DFT results

Formula & Space group & System & experimental value & Functional & Result \\
\hline
orthorhombic WMoSe$_{2}$Te$_{2}$ & Pmm2 & - & - & HSE06+D3(BJ) & calculated largest gap near E$_{F}$ 1.151 eV; calculated ε(lowest unoccupied) − ε(highest occupied) 1.151 eV \\
Y3Sc3In2N8 & P2/m & S substituting for N (next to 1 In, 2 Sc and 3 Y), 1 in 16 & - & DFT (r2SCAN) & calculated largest gap near E$_{F}$ 1.165 eV; calculated ε(lowest unoccupied) − ε(highest occupied) 0.000 eV \\
hexagonal BaTiO$_{3}$ & - & $\mathrm{W_{Ti}}$ center (site 1 of 2), 1 out of 6 & undoped BaTiO3 (tetragonal perovskite): band gap = 3.2 eV (approximate value) & hybrid DFT (HSE06) & calculated largest gap near E$_{F}$ 3.102 eV; calculated ε(lowest unoccupied) − ε(highest occupied) 0.000 eV \\
Pb6S2Se3Te & P-3m1 & neutral Se vacancy (site 1 of 2), 48-atom cell & - & DD-RSH-CAM & calculated largest gap near E$_{F}$ 0.506 eV; calculated ε(lowest unoccupied) − ε(highest occupied) 0.506 eV \\
LaSF & Pnma & - & LaSF (P4/nmm): band gap = 2.71 eV (powder, diffuse reflectance) & DSH & calculated largest gap near E$_{F}$ 4.786 eV; calculated ε(lowest unoccupied) − ε(highest occupied) 4.786 eV \\
KMgAuSe2 & P2/c & neutral Mg interstitial, 30-atom cell & - & DFT (r2SCAN) & calculated largest gap near E$_{F}$ 1.963 eV; calculated ε(lowest unoccupied) − ε(highest occupied) 1.963 eV \\
GeS & - & freestanding sheet & - & r2SCAN+SOC & calculated largest gap near E$_{F}$ 2.797 eV; calculated ε(lowest unoccupied) − ε(highest occupied) 2.797 eV \\
Cu2ZnSiS4 & Pc & Bi substituting for Si, 1 in 4 & undoped Cu2ZnSiS4 (orthorhombic, wurtzite-derived, Pmn21): band gap = 3.04 eV & r2SCAN0 & calculated largest gap near E$_{F}$ 2.024 eV; calculated ε(lowest unoccupied) − ε(highest occupied) 1.470 eV; net magnetic moment of the simulation cell (spin only) 0.998 μ_B; maximum local spin moment 0.158 μ_B \\